First-principles data

Hf2SnS3Se3 (P3m1, no. 156) was studied in BEEF-vdW, where its V/N equals 26.3 Å3/atom.
Sc4SiSe3 (I4/mmm, no. 139) (+1% uniaxial deformation along [100]) was studied in PET-OMAD-S (machine-learned potential), where its V/N equals 19.9 Å3/atom.
SiSn (Fmmm) (+0.8% biaxial strain in the (010) plane) was studied in DFT-PBEsol, where its V/N equals 28.4 Å3/atom.
D03 Fe3Ge (+2.4% uniaxial deformation along [111]) was studied in MACE-MPA-0 (machine-learned potential), where its V/N equals 12.1 Å3/atom. When unstrained Fe3Ge (P63/mmc) is measured, the volume is 12.21 Å³/atom (diffraction).